Simulation summary

- Ge2SiN4 [I-42d, no. 122]: DFT-r2SCAN median optical transition energy 9.356 eV
- W2SnHfO10 [Cm, no. 8]: DFT-HSE06 calculated direct gap E_g,dir 1.681 eV
- Cd4PbSe5 [Imm2, no. 44]: DFT-HSE06 maximum first-shell bond length around selenium 2.990 Å
- InLaCa2S4 [P2/m, no. 10]: DFT-HSE06 calculated direct gap E_g,dir 1.141 eV
- Sc3BN4 [Imm2, no. 44]: DFT-HSE06 calculated density 3.400 g/cc, avg. NN distance r_NN 1.834 Å, lattice constant a 3.178 Å, lattice constant b 10.05 Å, unit cell dimension c 6.170 Å
- BiN2F5 [Immm, no. 71], (100) biaxial strain, ε = -1.5%: evGW0@r2SCAN calculated band gap E_g 7.16 eV
- ZrS (zirconium monosulfide) [P63/mmc, no. 194]: GFN1-xTB (tight binding) (remark: doubtful: it relaxed to a cell whose proportions differ from the given one's by over 8%) longitudinal sound velocity v_l (polycrystalline) 3.804 km/s, S-wave velocity of the polycrystalline material 1.769 km/s, θ_D^el 217.7 K
- Na4TeO5 [I4], -0.5% biaxial strain in the (110) plane: HLE16 average electron effective mass 0.97 m_e
- Fe2AsO [Imma]: DFT-PBEsol calculated density 5.804 g/cc, avg. NN distance r_NN 2.091 Å, lattice constant a 4.489 Å, lattice constant b 4.490 Å, unit cell dimension c 11.51 Å, mean distance between the arsenic site and the 20 closest atoms 3.251 Å
- C2H4O2SSe [Pc, no. 7], under uniaxial strain of -3% in the [010] direction: rVV10 atomic volume 11.5 Å3/atom [expt.: unstrained C2H4O2SSe (Pc): volume 11.87 Å³/atom (173 K, diffraction)]
- MnNa2F6 [P-31m, no. 162], treated as non-magnetic: DFT-PBEsol energy relative to the FM-initialized state 1914 meV per Mn atom
- ordered In0.6Al0.4As [C2/m, no. 12]: PET-OMat-S (machine-learned potential) bulk elastic modulus 63 GPa
- C2Cl4N3P [Cmcm, no. 63], pressure: 0.5 GPa: DFT (LDA) average electron effective mass 2.69 m_e
- Sn2AuNi2 [P3m1, no. 156]: DFT-r2SCAN atomic volume 16.9 Å3/atom
- W3Ru4Ti [I4/mmm]: DFT-HSE06 formation energy -0.12 eV per atom
- C16H10ZnN4S4 [C2, no. 5], (010) biaxial strain, ε = -1%: r2SCAN+D3(BJ)-ATM average electron effective mass 2.67 m_e